C2H6N4Se2 (space group P2_1/c, No. 14), at 4.5 GPa
functional: rVV10
lowest zone-center optical phonon frequency (negative if imaginary): 66.36 1/cm

PF3 (phosphorus trifluoride) (space group Ama2, No. 40), at 2 GPa
functional: r2SCAN+D3(BJ)
atomic volume: 14.2 Å³ per atom

AlIn3NSb3 (space group P3m1, No. 156)
functional: DFT (PBEsol)
incompressibility: 51 GPa

WTl4O5 (space group I4, No. 79)
functional: DFT (PBEsol)
theoretical band gap: 1.66 eV

CsAu2Br3 (space group Cmcm)
functional: rSCAN
directionally averaged hole effective mass (harmonic mean): 0.930 mₑ

HfSe2 (space group Pnma)
functional: optPBE-vdW
atomic volume: 21.3 Å³ per atom

AlCu2Co2Ir (space group Imm2, No. 44), at 12 GPa
functional: DFT (r2SCAN)
N(E) within ~0.2 eV of EF: 0.709 states/eV per atom
spin polarisation near the Fermi level: -44.37 %
maximum local spin moment: 1.722 Bohr magnetons

Ti4Mn3Rh (space group P4/mmm), -3% uniaxial strain along [110]
functional: DFT (r2SCAN)
atomic volume: 13.3 Å³ per atom

VSnHfS6 (space group P312, No. 149)
functional: vdW-DF-C09
formation energy: -1.12 eV/atom

TaK2Br6 (space group Fm-3m, No. 225)
functional: DFT (PBEsol)
atomic volume: 30.6 Å³ per atom

InAl5P2As4 (space group P3m1, No. 156), +2% uniaxial strain along [1-100], other dimensions held
functional: GW (G0W0@PBE)
theoretical Eg (direct): 1.883 eV

C12H12S4 (space group P2_1/c, No. 14), at 0.5 GPa
functional: rVV10
atomic volume: 9.8 Å³ per atom
lab value: C12H12S4 (P21/c) at ambient pressure: volume 10.66 Å³/atom (296 K, diffraction)

Rh2CrS4 (space group Fd-3m, No. 227)
functional: vdW-DF2
atomic volume: 19.1 Å³ per atom

ScHfCu4Ga2 (space group P4/mmm)
functional: MACE-MPA-0 (machine-learned potential)
lowest zone-center optical phonon frequency (negative if imaginary): -38.42 1/cm

Sn3Pb2O8 (space group C2/m, No. 12), on the lattice of Ca2Sn3O8
functional: SevenNet-l3i5 (machine-learned potential)
incompressibility: 140 GPa

AlIn2PAs2 (space group Pm, No. 6)
functional: hybrid DFT (HSE06)
theoretical band gap: 1.10 eV

Au5Fe3 (space group P2/m, No. 10)
functional: DFT (r2SCAN)
remark: not the ground state
atomic volume: 16.0 Å³ per atom

NpSi3 (space group P4/mmm, No. 123), +2.4% biaxial strain in the (001) plane
functional: DFT (r2SCAN)
N(E) within ~0.4 eV of EF: 0.673 states/eV per atom
maximum local spin moment: 3.026 Bohr magnetons
elastic strain energy: 13.17 meV atom⁻¹
mean in-plane normal stress in the tension-positive convention: 5.216 GPa

ZnAu (space group P4/mmm), on the lattice of TaAu
functional: hybrid DFT (HSE06)
incompressibility: 75 GPa
lab value: unstrained ZnAu (Pm-3m): bulk modulus 138.4 GPa (single crystal, from measured elastic constants)

C26H10N4 (space group P-1), at 2 GPa
functional: r2SCAN+D3(BJ)
lowest zone-center optical phonon frequency (negative if imaginary): 56.11 1/cm

PbSO3 (lead sulfite) (space group P2_1/m, No. 11)
functional: DFT (PBEsol)
theoretical band gap: 3.27 eV

PbGeSi4N8 (space group Pm, No. 6)
functional: DFT (r2SCAN)
remark: doubtful
directionally averaged hole effective mass (harmonic mean): 1.774 mₑ

Al3Ga3InP7 (space group R3m, No. 160)
functional: DFT (r2SCAN)
incompressibility: 85 GPa

In8P7As (space group Fmm2, No. 42)
functional: MACE-MPA-0+D3(BJ) (machine-learned potential)
incompressibility: 70 GPa

Ag3Ir4W (space group I4/mmm, No. 139)
functional: DFT (PBEsol)
N(E) within ~0.2 eV of EF: 0.934 states/eV per atom
modulus of rigidity (Hill average): 94.39 GPa
Young's modulus E in the Hill approximation: 250.7 GPa
single-crystal elastic constant C11: 356.1 GPa
single-crystal elastic constant C12: 189.2 GPa
single-crystal elastic constant C13: 198.1 GPa

Ag2Pd5As (space group I4/mmm, No. 139), -2.25% biaxial strain in the (110) plane
functional: DFT (PBEsol)
N(E) within ~0.2 eV of EF: 0.488 states/eV per atom
elastic strain energy: 5.484 meV atom⁻¹
mean in-plane normal stress in the tension-positive convention: -2.288 GPa

Y2AsSb (space group P3m1, No. 156), at 1.5 GPa
functional: MACE-MPA-0 (machine-learned potential)
atomic volume: 27.2 Å³ per atom

CuZr (space group R-3m)
functional: PET-MAD-S 1.6 (machine-learned potential)
remark: doubtful: it relaxed to a cell whose proportions differ from the given one's by over 8%
total-energy difference E − E_Cm: 332.0 meV atom⁻¹

URe2 (space group Cmcm), +3% biaxial strain in the (001) plane, other dimensions held
functional: DFT (r2SCAN)
N(E) within ~0.4 eV of EF: 1.586 states/eV per atom
elastic strain energy: 50.59 meV atom⁻¹
mean in-plane normal stress in the tension-positive convention: 13.96 GPa

SnVW2S8 (space group Imm2, No. 44)
functional: HSE06+D3(BJ)
theoretical band gap: 0.00 eV

PdPtCo2 (space group P4/mmm, No. 123), -0.5% uniaxial strain along [001]
functional: DFT (PBEsol)
atomic volume: 12.8 Å³ per atom

KCN5O2 (space group Cc), -1.5% biaxial strain in the (001) plane
functional: DFT (PBEsol)
atomic volume: 13.8 Å³ per atom